First-principles data

DFT (PBE) run on hexagonal YAuO2 [P63/mmc, hexagonal], (0001) biaxial strain, ε = -1.5% finished: static dielectric constant κ = 11.7
DFT (PBEsol) run on InAlP2 [P3m1], +1% biaxial strain in the (11-20) plane (remark: without LO-TO splitting) finished: top zone-centre optical mode = 401 1/cm
GW (G₀W₀@PBE) run on hexagonal zinc telluride [P63mc, hexagonal] finished: calculated band gap = 2.27 eV; vs measured: ZnTe (P63mc): band gap = 2.3 eV (nanostructure, micro-photoluminescence of single nanowires at room temperature)
DFT (PBE) run on germanium monosulfide (GeS), ultrathin sheet, uniaxial Δa/a0 = -1.5%, with a the shortest lattice vector finished: lowest zone-center optical phonon frequency (negative if imaginary) = 90.51 1/cm
DFT (PBE) run on tetragonal AuSn2 [I4/mmm, tetragonal] finished: volume = 24.7 A^3/atom; vs measured: AuSn2 (Pbca): volume = 23.88 Å³/atom (diffraction)
DFT (PBEsol) run on cubic PbZrO3 [Pm-3m] finished: Poisson's ratio νH in the Hill approximation = 0.292, longitudinal wave velocity of the polycrystalline aggregate = 5.921 km s⁻¹, isotropic aggregate VS = 3.207 km s⁻¹, Debye temperature (elastic) = 440.0 K
DFT (PBE) run on Sn2GeSi3N8 [Pm], -2% biaxial strain in the (010) plane finished: calculated band gap = 2.01 eV
DFT (PBE) run on orthorhombic FeCu5Ga3Sn [Cmcm, orthorhombic] finished: formation energy from the elements = 0.04 eV per atom